Computed values

We ran r2SCAN+rVV10 on DyAl2PBr6 (Cm) and found that its V/N is 28.1 Å^3/atom. We ran r2SCAN+U on CoO (Fm-3m) and found that its V/N is 9.7 Å^3/atom. In the lab, CoO (I4/mmm) shows a volume of 9.58 Å³/atom (diffraction). When RuIrO5 (Pmn21) is calculated with r2SCAN+rVV10, the net magnetization is 0.00 Bohr magnetons per atom. We ran r²SCAN on Al2InMn (P42/mnm) and found that its calculated density is 5.07 g/cm3, its formation energy with respect to competing phases is 194 meV/atom, its cohesion energy is 3.21 eV per atom and its total density of states (TDOS) at E_F is 0.09 per eV per atom.